Calculated properties

Rb₂Se₄Sn₂Sr (C2/m)
functional: MACE-MPA-0 (machine-learned potential)
shear modulus (Hill average): 7.95 GPa
Young's modulus (Hill average): 20.67 GPa
Poisson's ratio (Hill average): 0.300
longitudinal speed of sound in a polycrystal: 2.525 km/s
transverse speed of sound in a polycrystal: 1.349 km/s
elastic Debye temperature: 138.1 K

Ta₅Ti₂W (P4̄m2)
functional: MACE-MPA-0 (machine-learned potential)
shear modulus (Hill average): 52.59 GPa
Young's modulus (Hill average): 142.3 GPa
elastic constant C11: 272.2 GPa
elastic constant C12: 104.2 GPa
elastic constant C13: 109.7 GPa
elastic constant C33: 259.8 GPa

TaZn3 (I4/mmm)
functional: MACE-MPA-0 (machine-learned potential)
shear modulus (Hill average): 67.17 GPa
Young's modulus (Hill average): 174.1 GPa
elastic constant C11: 210.3 GPa
elastic constant C12: 127.6 GPa
elastic constant C13: 108.4 GPa
elastic constant C33: 179.6 GPa

As₅Ga₆Sb (P3m1)
functional: r²SCAN
shear modulus (Hill average): 43.34 GPa
Young's modulus (Hill average): 107.0 GPa
elastic constant C11: 131.1 GPa
elastic constant C12: 40.29 GPa
elastic constant C13: 29.70 GPa
elastic constant C33: 141.2 GPa

CoNi₅ (Cmmm)
functional: MEAM (force field)
shear modulus (Hill average): 93.20 GPa
Young's modulus (Hill average): 240.8 GPa
Poisson's ratio (Hill average): 0.292
longitudinal speed of sound in a polycrystal: 5.972 km/s
transverse speed of sound in a polycrystal: 3.237 km/s
elastic Debye temperature: 484.1 K

Hf₅Ta₄ (P3̄m1)
functional: SevenNet-0 (machine-learned potential)
shear modulus (Hill average): 11.60 GPa
Young's modulus (Hill average): 33.83 GPa
elastic constant C11: 165.3 GPa
elastic constant C12: 144.1 GPa
elastic constant C13: 122.4 GPa
elastic constant C33: 133.4 GPa

Cd₅S₂Te₄Zn (P3m1)
functional: r²SCAN
shear modulus (Hill average): 16.29 GPa
Young's modulus (Hill average): 43.81 GPa
elastic constant C11: 72.71 GPa
elastic constant C12: 34.51 GPa
elastic constant C13: 31.69 GPa

BiP₃Sc₄ (Pm3̄m), on the lattice of Y4P3Bi
functional: PBEsol
shear modulus (Hill average): 35.22 GPa
Young's modulus (Hill average): 82.17 GPa
elastic constant C11: 86.14 GPa
elastic constant C12: 18.55 GPa
elastic constant C44: 36.20 GPa
Poisson's ratio (Hill average): 0.167

fcc titanium
functional: EAM (force field)
shear modulus (Hill average): 34.04 GPa
Young's modulus (Hill average): 91.57 GPa
elastic constant C11: 119.9 GPa
elastic constant C12: 87.86 GPa
elastic constant C44: 56.01 GPa
Poisson's ratio (Hill average): 0.345
lab value: Ti (P63/mmc): Poisson's ratio 0.32 (polycrystal, 295 K); Ti (hcp, P63/mmc): Young's modulus 116 GPa (293 K); Ti (α (hcp), P63/mmc): shear modulus 42 GPa (polycrystal, 298 K)

FeCoIn (P3m1)
functional: PET-OMat-S (machine-learned potential)
shear modulus (Hill average): 43.02 GPa
Young's modulus (Hill average): 115.5 GPa
elastic constant C11: 214.8 GPa
elastic constant C12: 90.40 GPa
elastic constant C13: 72.81 GPa
elastic constant C33: 202.3 GPa

Ge₅Pb₂Sn₇ (Cm)
functional: PET-MAD-S 1.6 (machine-learned potential)
shear modulus (Hill average): 21.22 GPa
Young's modulus (Hill average): 55.02 GPa
Poisson's ratio (Hill average): 0.296
longitudinal speed of sound in a polycrystal: 3.491 km/s
transverse speed of sound in a polycrystal: 1.878 km/s
elastic Debye temperature: 197.2 K

FeGaO₈Ta₂ (Cm)
functional: MACE-MPA-0 (machine-learned potential)
shear modulus (Hill average): 59.89 GPa
Young's modulus (Hill average): 160.2 GPa
Poisson's ratio (Hill average): 0.338
longitudinal speed of sound in a polycrystal: 6.129 km/s
transverse speed of sound in a polycrystal: 3.033 km/s
elastic Debye temperature: 430.2 K